Simulation summary

| formula | symmetry | case | method | remark | atomic volume [Å3/atom] | experiment |
|---|---|---|---|---|---|---|
| Cu2SnBi | P-6m2 | - | DFT (r2SCAN) | - | 20 | - |
| ordered CoGe₀.₂₅Si₀.₇₅ | R3, #146 | at 5 GPa | DFT (r2SCAN) | - | 11 | - |
| Co3NiSi8 | C2/m | +3% biaxial strain in the (100) plane | DFT-PBE | - | 13 | - |
| wurtzite gallium phosphide | - | - | DFT-PBE | - | 21 | GaP (F-43m): volume = 20.24 Å³/atom (diffraction) |
| ordered Sc₀.₇₅Ga₀.₂₅N | R3̄m, #166 | (0001) biaxial strain, ε = -3.6% | MACE-MPA-0+D3(BJ) (machine-learned potential) | - | 10 | - |
| B2 nickel monoaluminide | Pm3̄m, #221 | - | DFT-PBEsol | - | 12 | volume = 11.96 Å³/atom (diffraction) |
| GaSe | I4/mcm | -2.4% uniaxial strain along [110] | MACE-MPA-0 (machine-learned potential) | - | 24 | unstrained GaSe (P63/mmc): volume = 24.13 Å³/atom (diffraction) |
| simple cubic tin | - | - | DFT (r2SCAN) | - | 29 | Sn (I41/amd): volume = 27.05 Å³/atom (diffraction) |
| ordered Mg₀.₅Cd₀.₂₅Zn₀.₂₅O | P4mm, #99 | -0.8% strain applied along the [110] axis | MACE-MPA-0 (machine-learned potential) | - | 11 | - |
| K₂NbBiO₆ | Fm3̄m, #225 | - | DFT-PBE | - | 14 | - |
| BiCoO₂S | Pmm2, #25 | - | rev-vdW-DF2 | - | 15 | - |
| Bi₃Sb₂Te₅ | R3̄m, #166 | +2% strain applied along the [0001] axis | DFT-PBEsol | - | 31 | - |
| YScN₂ | C2/m, #12 | +1.6% strain applied along the [100] axis | SevenNet-0 (machine-learned potential) | - | 13 | - |
| SiO2 | P6222 | -2.25% uniaxial strain along [0001] | DFT-PBE | - | 14 | unstrained SiO2 (P6222): volume = 13.23 Å³/atom (diffraction) |
| half-Heusler MgCuSn | - | - | DFT-PBEsol | - | 19 | volume = 20.09 Å³/atom (diffraction) |
| B₂NP | Cm, #8 | +1.2% strain applied along the [001] axis | PBE+D3(BJ) | - | 10 | - |
| ordered Ga₀.₇₅Al₀.₂₅Sb₀.₁₂₅As₀.₈₇₅ | P3m1, #156 | - | GFN1-xTB (tight binding) | - | 24 | - |
| ordered Cd₀.₇₅Hg₀.₂₅S₀.₇₅Se₀.₂₅ | P3m1, #156 | - | DFT-PBE | - | 27 | - |
| Ga2AlP3 | Cc | +1.5% uniaxial strain along [001] | GFN1-xTB (tight binding) | - | 22 | - |
| ordered AlSe₀.₅S₀.₅ | Pmn2₁, #31 | - | DFT-PBEsol | - | 24 | - |
| CuAu-ordered Ga₀.₅Al₀.₅N | P4̄m2, #115 | - | DFT (r2SCAN) | - | 11 | - |
| Sn2Si4C5Ge | Pm | - | MS2 | - | 13 | - |
| LiZn | R3̄m, #166 | - | DFT-PBE | - | 14 | LiZn (Fd-3m): volume = 15.14 Å³/atom (diffraction) |
| Hf2Ni2GeSi3 | Pm | - | SevenNet-l3i5 (machine-learned potential) | doubtful: it relaxed to a cell whose proportions differ from the given one's by over 8% | 16 | - |
| Sn₁₅C | Amm2, #38 | - | SevenNet-0 (machine-learned potential) | - | 34 | - |
| AlB3N4 | Imm2 | at 6 GPa | GFN1-xTB (tight binding) | - | 9 | - |
| KBiZr₂O₆ | P4/mmm, #123 | - | MACE-MPA-0+D3(BJ) (machine-learned potential) | - | 14 | - |
| TaV₃N₄ | R3̄m, #166 | - | DFT (LDA) | - | 9 | - |
| nickel monosilicide (NiSi) | P4/mmm, #123 | - | vdW-DF-cx | - | 11 | NiSi (Pnma): volume = 12.09 Å³/atom (diffraction) |
| rhombohedral bismuth | - | - | DFT (r2SCAN) | - | 37 | volume = 35.07 Å³/atom (78 K, diffraction) |
| ordered Ge₀.₃Si₀.₇ | R3m, #160 | (010) biaxial strain, ε = +1.6% | PET-OMAD-S (machine-learned potential) | - | 21 | - |
| scheelite hafnium germanate | - | - | DFT-PBE | - | 11 | volume = 10.34 Å³/atom (diffraction) |